First-principles data

In the lab, NbAs (I41md) shows a bulk modulus of 180 GPa (tetragonal, high-pressure XRD). Calculations on tetragonal niobium monoarsenide (NbAs) (I4_1md) with r²SCAN yield a bulk modulus of 171 GPa.
Calculations on YH2F (P4/mmm) with GGA-PBEsol yield a bulk modulus of 48 GPa.
With MACE-MPA-0 (machine-learned potential), we obtain for cubic MnAu (Pm-3m) (remark: not the ground state) a bulk modulus of 114 GPa.
Measurements on FePd3 (Pm-3m) find a bulk modulus of 183 GPa (atomically ordered cubic (Cu3Au type), high-pressure powder neutron diffraction). With GGA-PBE, we obtain for L12 FePd3 (Pm-3m) a bulk modulus of 170 GPa.